{"formula": "HfSe", "sg": "P6₃/mmc", "xc": "PBEsol", "DOS within ~0.2 eV of E_F [states/eV per atom]": 0.274, "mean Fermi speed [10⁵ m/s]": 5.113}
{"formula": "Zr₂Co₂Ni", "sg": "Immm", "case": "+1.6% equibiaxial strain in (001)", "xc": "MACE-MPA-0 (machine-learned potential)", "energy relative to the unstrained structure [meV per atom]": 5.915, "mean in-plane stress (negative in compression) [GPa]": 3.764}
{"formula": "Co₂CuPtNi₂Si₆", "sg": "Pm", "xc": "LDA", "DOS within ~0.4 eV of E_F [states/eV per atom]": 0.459}
{"formula": "MgTaCo₂", "sg": "Fm-3m", "xc": "r²SCAN+SOC", "net magnetic moment μ [μB per atom]": 0.26}
{"formula": "Ba₅Sn", "sg": "P4/mmm", "xc": "PET-OMat-S (machine-learned potential)", "G_VRH [GPa]": 6.79, "E_VRH [GPa]": 16.71, "elastic stiffness c11 [GPa]": 22.18, "elastic stiffness c12 [GPa]": 2.51, "elastic stiffness c13 [GPa]": 7.64, "elastic stiffness c33 [GPa]": 13.59}
{"formula": "YbI₂", "sg": "Pnma", "xc": "DD-r²SCANH", "remark": "4f levels left out", "theoretical min. direct gap [eV]": 5.069}
{"formula": "NaAlSiS₄", "sg": "I-4", "xc": "r2SCAN", "remark": "doubtful: two programs disagree under PBEsol", "CBM effective mass [m₀]": 1.06}
{"formula": "orthorhombic I", "xc": "rev-vdW-DF2", "mean atomic volume [A^3/atom]": 41.0, "experiment": "volume = 42.63 Å³/atom (diffraction)"}